Compound & Space group & System & Method & Result & experimental value \\
\hline
tetragonal Cl6Cs2InNa & P4/mmm, no. 123 & P = 8 GPa & r2SCAN & lattice constant a 6.958 Å; lattice constant c 5.009 Å; density 4.220 g/cm³; mean distance to the nearest neighbour 2.651 Å; mean distance from the In site to its 6 nearest neighbours 2.440 Å & - \\
hexagonal LiNaTe2 & P63/mmc, no. 194 & - & PBE & lattice constant a 4.793 Å; lattice constant c 11.95 Å; density 3.982 g/cm³; mean distance to the nearest neighbour 2.979 Å & - \\
trigonal CaMoO6Sn & P312, no. 149 & - & PBEsol & lattice constant a 5.289 Å; lattice constant c 4.932 Å; density 4.875 g/cm³; mean distance to the nearest neighbour 1.994 Å & - \\
cubic Al3As4Ga & P-43m, no. 215 & (111) plane strained biaxially by -2.25% & PBEsol & lattice constant a 5.616 Å; density 4.226 g/cm³; mean distance to the nearest neighbour 2.425 Å; shortest distance from Ga to its first shell of neighbours 2.426 Å; longest distance from Ga to its first shell of neighbours 2.454 Å; strain normal to the (111) plane 1.220 % & - \\
orthorhombic GeO8Si2Sn & Immm, no. 71 & - & PBEsol & lattice constant a 5.760 Å; lattice constant b 6.167 Å; lattice constant c 6.312 Å; density 5.563 g/cm³; mean distance to the nearest neighbour 1.831 Å & - \\
Ta6CN2 & P312 & +2.4% uniaxial strain along [0001] & LDA & lattice constant a 5.237 Å; lattice constant c 5.000 Å; density 15.74 g/cm³; mean distance to the nearest neighbour 2.148 Å; shortest distance from Ta to its first shell of neighbours 2.147 Å; longest distance from Ta to its first shell of neighbours 2.156 Å & - \\
trigonal BiMnPdSb & P3m1, no. 156 & (0001) plane strained biaxially by +0.75% & PBEsol & lattice constant a 4.211 Å; lattice constant c 5.495 Å; density 9.683 g/cm³; mean distance to the nearest neighbour 2.727 Å; shortest distance from Pd to its first shell of neighbours 2.666 Å; longest distance from Pd to its first shell of neighbours 2.829 Å & - \\
NbMoS2Se2 & P3m1 & - & PBE+D3(BJ) & lattice constant a 3.287 Å; lattice constant c 12.27 Å; density 5.942 g/cm³; mean distance to the nearest neighbour 2.476 Å & - \\
monoclinic Al2Ga4N3P3 & Cm, no. 8 & (100) plane strained biaxially by -4.5% & PBEsol & lattice constant a 13.43 Å; lattice constant b 3.349 Å; lattice constant c 7.948 Å; density 4.493 g/cm³; mean distance to the nearest neighbour 2.036 Å; shortest distance from Ga to its first shell of neighbours 1.972 Å & - \\
tetragonal CdHgSTe & P4/mmm, no. 123 & P = 3 GPa & PBEsol & lattice constant a 3.996 Å; lattice constant c 5.743 Å; density 8.556 g/cm³; mean distance to the nearest neighbour 2.826 Å; shortest distance from Hg to its first shell of neighbours 2.826 Å; longest distance from Hg to its first shell of neighbours 2.872 Å & - \\
Ti3Pt3Ge2Si & P3m1 & - & PBE & lattice constant a 4.212 Å; lattice constant c 10.33 Å; density 9.440 g/cm³; mean distance to the nearest neighbour 2.561 Å; shortest distance from Pt to its first shell of neighbours 2.526 Å; longest distance from Pt to its first shell of neighbours 2.623 Å & - \\
tetragonal As3In4P & I-42m, no. 121 & - & PBE & lattice constant a 6.131 Å; lattice constant c 12.26 Å; density 5.153 g/cm³; mean distance to the nearest neighbour 2.627 Å & - \\
tetragonal Ag9AuInSn & P4mm, no. 99 & ε_[001] = -2%, uniaxial & r2SCAN & lattice constant a 4.251 Å; lattice constant c 12.04 Å; density 10.70 g/cm³; mean distance to the nearest neighbour 2.905 Å; shortest distance from Sn to its first shell of neighbours 2.944 Å; longest distance from Sn to its first shell of neighbours 3.006 Å & - \\
hcp Mg & P63/mmc, no. 194 & P = 1.5 GPa & r2SCAN & lattice constant a 3.138 Å; lattice constant c 5.081 Å; density 1.863 g/cm³; mean distance to the nearest neighbour 3.120 Å; shortest distance from Mg to its first shell of neighbours 3.120 Å; longest distance from Mg to its first shell of neighbours 3.138 Å & Mg (P63/mmc) at ambient pressure: density = 1.74 g/cm³ (cast); Mg (hcp, P63/mmc) at ambient pressure: a = 3.209, c = 5.211 Å (298 K) \\
Co2Pd & P-3m1 & -0.75% biaxial strain in the (0001) plane & LDA & lattice constant a 2.545 Å; lattice constant c 6.173 Å; density 10.76 g/cm³; mean distance to the nearest neighbour 2.425 Å; shortest distance from Pd to its first shell of neighbours 2.545 Å; longest distance from Pd to its first shell of neighbours 2.612 Å & - \\
orthorhombic InLiSe2 & Pna21, no. 33 & - & PBEsol & lattice constant a 7.223 Å; lattice constant b 8.424 Å; lattice constant c 6.817 Å; density 4.479 g/cm³; mean distance to the nearest neighbour 2.543 Å; shortest distance from In to its first shell of neighbours 2.585 Å & a = 7.204, b = 8.428, c = 6.805 Å (powder XRD, on the paper's own axes), density = 4.47 g/cm³ (orthorhombic) \\
hexagonal Se4VW & P-6m2, no. 187 & ε_[1-100] = -1.5%, uniaxial & PBE+D3(BJ) & lattice constant a 3.251 Å; lattice constant c 12.58 Å; density 7.868 g/cm³; mean distance to the nearest neighbour 2.496 Å; shortest distance from Se to its first shell of neighbours 2.467 Å; longest distance from Se to its first shell of neighbours 2.537 Å & - \\
orthorhombic HfN3NbZr & Imm2, no. 44 & ε_[100] = -2%, uniaxial & PBEsol & lattice constant a 3.102 Å; lattice constant b 4.463 Å; lattice constant c 9.637 Å; density 10.07 g/cm³; mean distance to the nearest neighbour 2.208 Å; shortest distance from Hf to its first shell of neighbours 2.172 Å & - \\
rhombohedral Li2NbO6Ta & R-3, no. 148 & ε_[11-20] = +1%, uniaxial & PBEsol & lattice constant a 5.175 Å; lattice constant c 13.68 Å; density 5.991 g/cm³; mean distance to the nearest neighbour 1.984 Å; shortest distance from O to its first shell of neighbours 1.978 Å; longest distance from O to its first shell of neighbours 2.011 Å & - \\
InN & F-43m & - & PBE & lattice constant a 5.041 Å; density 6.681 g/cm³; mean distance to the nearest neighbour 2.183 Å; shortest distance from In to another atom 2.183 Å & a = 4.98 Å (3C, 298 K), density = 6.97 g/cm³ (cubic, X-ray) \\
NaCl-type InTe & - & P = 4 GPa & PBEsol & lattice constant a 6.019 Å; density 7.382 g/cm³; mean distance to the nearest neighbour 3.010 Å & InTe (Fm-3m) at ambient pressure: a = 6.16 Å (diffraction); InTe (I4/mcm) at ambient pressure: density = 6.29 g/cm³ (298 K) \\
trigonal Al3C4Nb3 & P-3m1, no. 164 & P = 5 GPa & PBEsol & lattice constant a 3.099 Å; lattice constant c 14.68 Å; density 5.545 g/cm³; mean distance to the nearest neighbour 2.085 Å; mean distance from the Al site to its first shell of neighbours 2.078 Å & - \\
delta-Ga3Ni5 & - & ε_[001] = -1%, uniaxial & PBEsol & lattice constant a 6.709 Å; lattice constant b 7.432 Å; lattice constant c 3.658 Å; density 9.151 g/cm³; mean distance to the nearest neighbour 2.433 Å; shortest distance from Ni to its first shell of neighbours 2.378 Å & Ga3Ni5 (Cmmm): a = 6.72, b = 7.53, c = 3.77 Å (diffraction, on the paper's own axes) \\
SmV3Ni2 & P6/mmm & - & PBE & lattice constant a 9.061 Å; lattice constant c 4.022 Å & - \\